Computed values

Crystal	Space group	Case	observed	Method	Remark	Average volume per atom [Å³/atom]
Ag4CaAs2	R-3m	-	-	LDA	-	18.6
Mg$_2$TiSnO$_6$	R3, rhombohedral	-	-	r2SCAN+D3(BJ)	-	10.7
Zn$_3$Cd$_2$In$_2$S$_8$	F222, orthorhombic	(001)-plane biaxial strain: -2.4%	-	r2SCAN	-	22.7
W$_2$Ti$_4$C$_5$Si	P3m1, trigonal	-	-	r2SCAN+SOC	-	11.3
SrAg$_2$GaGe	I4mm, tetragonal	-	-	r2SCAN-L	-	21.9
La$_2$TiNbGe$_2$	P-4m2, tetragonal	(001)-plane biaxial strain: -1%	-	r2SCAN	-	23.5
CoNi$_3$S$_4$	P-43m, cubic	-	-	r2SCAN	-	16.4
AgCuTlInS4	I-4	-	-	r2SCAN	-	23.4
Pb$_2$Mn$_2$S$_3$Te	Pm, monoclinic	-	-	HSEsol	-	26.9
LaScAu$_2$Ga$_2$	C2/m, monoclinic	-	-	HSE06	-	21.1
Ba$_2$TaSnO$_6$	P4/mmm, tetragonal	at a pressure of 16 GPa	-	PBEsol	-	12.9
Ti$_2$N$_2$O	I4/mmm, tetragonal	-	-	LDA	-	13.6
Mg$_2$Au$_2$Ga	C2/m, monoclinic	-	-	r2SCAN	-	18.8
KTiO$_3$	C2/m, monoclinic	-	-	HSEsol+SOC	-	11.9
Au$_6$Pd	P4/mmm, tetragonal	-	-	HISS+SOC	-	18.3
HfTiIn	P4/nmm	-	-	rMS-RPBEl	-	21.3
CaMg$_5$Se$_6$	C2/m, monoclinic	-	-	vdW-DF-C09	-	21.4
SrIn$_2$O$_4$	P2$_1$, monoclinic	-	SrIn2O4 (Pnma): volume = 13.10 Å³/atom (diffraction)	r2SCAN	-	15.4
Cr$_3$PtN	Pm-3m, cubic	-	-	rVV10	not the ground state; doubtful	11.6
Cu$_4$Ni$_2$Sn$_3$Sb$_3$	R32, rhombohedral	(11-20)-plane biaxial strain: +2%	-	LDA	-	17.9
VNb5N6	P-62m	-	-	HSE06	-	10.1
Ta$_2$NiAl$_3$	P6$_3$/mmc, hexagonal	at a pressure of 20 GPa	-	HSE06	-	13.3
Ga$_2$PSb	I-42d, tetragonal	-	-	PET-MAD-S 1.6 (machine-learned potential)	-	24.1
NaBaAgSnTe2S2	C2	-	-	PBEsol	-	28.5
B3 BeTe	-	-	-	vdW-DF3-opt1	-	22.3
Be$_2$Cd$_2$Se$_3$S	Cm, monoclinic	-	-	PET-MAD-S 1.6+D3(BJ) (machine-learned potential)	-	21.0
V4Cr	R-3m	-	-	vdW-DF3-opt1	-	12.6
CaMg$_2$PAs	P3m1, trigonal	-	-	PET-OMAD-S (machine-learned potential)	-	22.0
B20 RuGe	-	-	-	PBEsol	-	14.1
Ti4AuAg	P4/mmm	-	-	MACE-MPA-0 (machine-learned potential)	-	17.2
Zr$_3$S$_2$Se$_4$	P-3m1, trigonal	(0001)-plane biaxial strain: -2%	-	r2SCAN+rVV10	-	23.9
LaY$_5$Sc$_2$O$_{12}$	P1, triclinic	-	-	SG4	-	14.2